- yttrium pentaphosphide (YP5) (No. 11), +1% strain applied along the [100] axis: DFT-PBEsol elastic strain energy 0.486 meV atom⁻¹, tension-positive uniaxial stress 0.860 GPa
- BaCuBiS3 (No. 11), -0.75% strain applied along the [010] axis: DFT-r2SCAN (remark: doubtful) directionally averaged hole effective mass (harmonic mean) 1.589 m₀
- Hf2SnSiO8 (Cmm2): DFT-PBEsol E_form -2.9 eV/atom
- Ca2LaBiO6 (R-3): DFT-HSE06 (remark: doubtful) electron band mass 0.82 m₀
- VPtSe2Te2 (No. 8), uud state: r2SCAN+D3(BJ) DOS near EF (about ±0.4 eV) 0.358 states/eV per atom, spin polarisation in the vicinity of the Fermi level 9.97 %, maximum spin magnetic moment on a single atom 1.125 μ_B, energy relative to the ferromagnetically initialized solution 44.67 meV per V atom
- Al7NP3As3 (No. 160): SevenNet-0 (machine-learned potential) (remark: without LO-TO splitting) highest phonon wavenumber at q = 0 (without LO–TO splitting) 642 1/cm
- bcc lithium: DFT-PBEsol V/N 20 Å³/atom [measured: volume 21.05 Å³/atom (20 K, diffraction)]
- CsAgCdS2 (No. 119): GW (G₀W₀@r2SCAN) calculated Eg (direct) 2.216 eV, median optical transition energy E_med 7.151 eV [measured: CsAgCdS2 (alloy, I4/mmm): band gap 2.42 eV (diffuse reflectance)]
- vanadyl molybdate (VMoO5) (No. 85): DFT-r2SCAN calculated band gap 0.7 eV [measured: optical gap 0.9 eV (direct allowed extrapolation, lower of two edges, photoacoustic spectroscopy)]
- GaBiS (No. 12), ε_biax = +1% in the (100) plane, all other strains zero: rev-vdW-DF2 elastic strain energy 0.744 meV atom⁻¹, average in-plane stress (tensile positive) 0.579 GPa
- SrSb4 (P21/c): HSE03 calculated band gap 0.7 eV
- Tl2AsBi (I-42d): DFT-r2SCAN DOS near EF (about ±0.2 eV) 0.131 states/eV per atom